Within mBJ, tetragonal C2HgN2 [I-42d, No. 122] (at a pressure of 4 GPa) is found to have a theoretical electronic band gap of 5.4 eV.
rhombohedral V4WC4N [R-3m, No. 166] was studied in DFT (PBEsol), where its mean atomic volume equals 9 Å3/atom.
Within PBEsol+DMFT, Heusler TiFe2Ga ((001) plane strained biaxially by -1.5%) is found to have a maximum long-time d-shell magnetic moment in the paramagnetic phase of 0.459 Bohr magnetons, a largest instantaneous d-shell magnetic moment of 1.756 Bohr magnetons and a quasi-particle mass in units of the bare band mass of 1.581.
Within DFT (PBEsol), trigonal MnIr3Al2 [P-3m1, No. 164] (magnetic ordering: 90° spiral) is found to have a net spin moment of 0.0 μB per atom.
Within TASK, CdPb2ZnO4 [Imm2] (at 5 GPa) is found to have a theoretical direct band gap of 2.531 eV.
Within HSE03, tetragonal Zr4PtIn2Ga [I4mm, No. 107] is found to have a theoretical electronic band gap of 0.0 eV.
orthorhombic Rh5Al3 [Cmmm, No. 65] ((010) plane strained biaxially by +2%) was studied in DFT (PBEsol), where its mean atomic volume equals 14 Å3/atom.
Within HSE06 hybrid DFT, P2-NaCoO2 [P63/mmc] (+3% shear strain between [1-100] and [0001]) is found to have a nearest-neighbor distance averaged over all atoms of 2.012 Å, a shortest bond length from Co to its first coordination sphere of 1.920 Å and a longest Co–X distance (X = first-shell neighbor) of 1.930 Å.
hexagonal SrCaNI [P-6m2, No. 187] (ordered P3m1 structure with 0% unlike-atom pairs) was studied in DFT (PBEsol), where its E_f equals -1.3 eV per atom.
orthorhombic Zr3Ni4Ge4 [Immm, No. 71] was studied in r2SCAN meta-GGA, where its longest Ge–X distance (X = first-shell neighbor) equals 2.875 Å.
As measured, unstrained CdGeP2 (I-42d) has a volume of 22.15 Å³/atom (diffraction). chalcopyrite CdGeP2 [I-42d] (+1.6% biaxial strain in the (110) plane) was studied in PET-OMAD-S (machine-learned potential), where its mean atomic volume equals 23 Å3/atom.
Within PET-MAD-S 1.6 (machine-learned potential), trigonal Cu2SnS3 [P-3m1, No. 164] is found to have an elastic tensor component C11 of 124.8 GPa, an elastic tensor component C12 of 74.44 GPa, an elastic tensor component C13 of 57.85 GPa, an elastic tensor component C33 of 131.7 GPa and an elastic tensor component C44 of 12.59 GPa.
Within r2SCAN meta-GGA, tetragonal Pb2ZnWO6 [I4/m, No. 87] is found to have a mean atomic volume of 13 Å3/atom.
In the lab, unstrained HfPdSi (Pnma) shows a volume of 16.05 Å³/atom (diffraction). HfPdSi [Pnma] (-3% biaxial strain in the (001) plane) was studied in r2SCAN meta-GGA, where its mean atomic volume equals 15 Å3/atom.
Experiment gives C2H8N6NiS2 (P21/c) at ambient pressure a volume of 10.35 Å³/atom (293 K, diffraction). monoclinic C2H8N6NiS2 [P21/c, No. 14] (at a pressure of 4 GPa) was studied in rVV10, where its mean atomic volume equals 9 Å3/atom.
InAlS2 [I-42d] was studied in PET-OMAD-S (machine-learned potential) (remark: doubtful: it includes the strain energy of another functional's geometry), where its E_f equals -0.7 eV per atom.
Within DFT (PBEsol), Y2Ag5Si2 [P4/mmm] is found to have an incompressibility of 98 GPa.
orthorhombic C2N2S [Cmce, No. 64] was studied in HSE06+D3 (remark: doubtful: two programs disagree under rVV10), where its lattice parameter c equals 12.97 Å.
Within HSE06 hybrid DFT, rhombohedral Cd6S5Te [R3, No. 146] (uniaxial ε_[1-100] = +1%, ε_⊥ = 0) is found to have a nearest-neighbor distance averaged over all atoms of 2.581 Å, a shortest bond length from Cd to its first coordination sphere of 2.543 Å and a longest Cd–X distance (X = first-shell neighbor) of 2.798 Å.
tetragonal ordered In4.5Ga0.5Pb [P4/mmm, No. 123] ((010) plane strained biaxially by +1.5%) was studied in DFT-LDA, where its electronic DOS in a window of about ±0.4 eV centered on the Fermi energy equals 0.475 states/eV per atom.
tetragonal CrCo7 [P4/mmm, No. 123] was studied in MEAM (force field), where its incompressibility equals 198 GPa.
Ca2Al3Ga5 [Pm] was studied in DFT-LDA (remark: doubtful: it includes the strain energy of another functional's geometry), where its energy difference ΔE with respect to the C222 ordered configuration equals 31.97 meV atom⁻¹.
Zr3TiPt4Pd8 [I4/mmm] was studied in HSE06 hybrid DFT, where its electronic DOS in a window of about ±0.4 eV centered on the Fermi energy equals 0.337 states/eV per atom.
Within MACE-MPA-0 (machine-learned potential), In3AsS3 [Cm] is found to have a mean atomic volume of 29 Å3/atom.